First-principles data

When orthorhombic Ca3 O1 Si1 in Pnma, No. 62 (-1.5% uniaxial strain along [100]) is calculated with hybrid DFT (HSE06), the lattice parameter along the a axis is 6.555 Å, the unit-cell parameter b is 9.440 Å, the lattice constant c is 6.694 Å, the crystallographic density Dx is 2.635 g/cm3, the ⟨dNN⟩ is 2.504 Å and the shortest Si–neighbor distance in the first coordination shell is 3.098 Å. In the lab, Ca3 O1 Si1 (Pnma) shows a = 6.666, b = 9.426, c = 6.676 Å (diffraction, on the paper's own axes).
We ran DFT (r2SCAN) on orthorhombic Au6 Cu2 Zn1 in Fmmm, No. 69 and found that its lattice parameter along the a axis is 4.137 Å, its unit-cell parameter b is 11.18 Å, its lattice constant c is 12.29 Å, its crystallographic density Dx is 16.06 g/cm3 and its ⟨dNN⟩ is 2.670 Å.
When tetragonal Au1 Cr2 Ni1 in P4/mmm, No. 123 (+1.2% uniaxial strain along [110]) is calculated with DFT (PBEsol), the lattice parameter along the a axis is 3.639 Å, the lattice constant c is 3.893 Å, the crystallographic density Dx is 11.58 g/cm3, the ⟨dNN⟩ is 2.558 Å, the shortest Cr–neighbor distance in the first coordination shell is 2.558 Å and the longest Cr bond length in the first coordination shell is 2.665 Å.
When hexagonal Mo3 S4 Te4 W1 in P-6m2, No. 187 is calculated with r2SCAN+D3(BJ), the lattice parameter along the a axis is 3.335 Å, the lattice constant c is 26.58 Å, the crystallographic density Dx is 7.204 g/cm3 and the ⟨dNN⟩ is 2.566 Å.